Crystal & Symmetry & System & Method & Remark & Result & expt. \\
\hline
PtCuZn2 & Fm-3m & - & r2SCAN+rVV10 & - & E$_{f}$ -0.38 eV atom⁻¹ & - \\
HgSr$_{7}$Te$_{7}$ & P4/nmm & - & r2SCAN & - & volume 37.1 Å³ per atom & - \\
(10$\bar{1}$7)-oriented AcB$_{4}$C$_{2}$Th surface & R$\bar{3}$m & - & r2SCAN & - & specific surface energy 1.49 J/m2 & - \\
Al$_{5}$GeP$_{4}$ & R3m & - & r2SCAN & - & magnetization M 0.00 Bohr magnetons per atom & - \\
CuNbO$_{6}$W & R3 & - & r2SCAN+U & - & magnetization M 0.00 Bohr magnetons per atom & - \\
NiAu2Ga6 & P-3m1 & - & r2SCAN & - & E$_{f}$ -0.25 eV atom⁻¹ & - \\
Ca$_{2}$Hf$_{3}$O$_{10}$S$_{2}$Sr$_{4}$ & P2$_{1}$/c & - & r2SCAN & - & bulk elastic modulus 115 GPa & - \\
C$_{32}$Ti$_{31}$Y & Pm$\bar{3}$m & - & r2SCAN & - & bulk elastic modulus 256 GPa & - \\
TiO2 & Pc & - & r2SCAN & - & volume 9.4 Å³ per atom & TiO2 (P42/mnm): volume = 10.41 Å³/atom (diffraction) \\
(1$\bar{1}$2)-oriented MgO$_{6}$SrTaY surface & P$\bar{1}$ & - & r2SCAN & - & specific surface energy 1.32 J/m2 & - \\
Al$_{2}$Au$_{6}$Mn & C2/m & - & r2SCAN & the magnetic order is undecided & magnetization M 0.00 Bohr magnetons per atom & - \\
Ba$_{3}$Br$_{2}$Fe$_{2}$O$_{5}$ & I2$_{1}$3 & - & r2SCAN+U+rVV10 & - & ρ 5.00 g cm⁻³; E$_{compound}$ − E$_{competing}$ phases -22 meV per atom & - \\
CeO$_{48}$PoSr$_{23}$Te$_{7}$ & P$\bar{1}$ & - & r2SCANh & - & volume 14.9 Å³ per atom & - \\
Cl$_{6}$PdTi & Fdd2 & - & r2SCAN & - & ρ 2.75 g cm⁻³; E$_{compound}$ − E$_{competing}$ phases 38 meV per atom; crystal binding energy relative to isolated atoms 3.43 eV atom⁻¹ & - \\
Cl$_{2}$La$_{2}$O$_{7}$Ta$_{2}$ & C2/m & - & r2SCAN & - & calculated E$_{gap}$ 3.54 eV & - \\
Li$_{2}$S & P4$_{2}$/mnm & - & r2SCAN & - & E$_{f}$ -1.40 eV atom⁻¹ & Li2S (Fm-3m): formation enthalpy = -445.6 kJ/mol, or -1.5394 eV/atom \\
(10$\bar{2}$)-oriented As$_{3}$Be$_{2}$Ge$_{2}$Sb surface & C2 & - & r2SCAN & - & specific surface energy 0.87 J/m2 & - \\
Al$_{13}$Cu$_{2}$Ge$_{2}$Ni$_{12}$ & P$\bar{3}$m1 & - & r2SCAN & - & E$_{f}$ -0.53 eV atom⁻¹ & - \\
ZrMnGe & Pnma & - & r2SCAN & - & calculated E$_{gap}$ 0.00 eV & - \\
Co$_{5}$Ni$_{2}$ & C2/m & - & r2SCAN & - & volume 10.6 Å³ per atom & - \\
Co$_{2}$InNi$_{5}$ & I4/mmm & - & r2SCAN & - & E$_{f}$ 0.00 eV atom⁻¹ & - \\
θ-NTa & P$\bar{6}$m2 & $\mathrm{V_{N}}^{0}$ center & r2SCAN & - & E$_{f}$(V$_{X}$) for the most electronegative element X 5.26 eV; net magnetic moment of the vacancy supercell relative to the pristine supercell 0.00 μ_B & - \\
FeGa$_{2}$Mn & P4/mmm & - & r2SCAN & - & magnetization M 0.00 Bohr magnetons per atom & - \\
HfS$_{2}$SiZr & P4/nmm & - & r2SCAN & - & E$_{f}$ -1.44 eV atom⁻¹ & - \\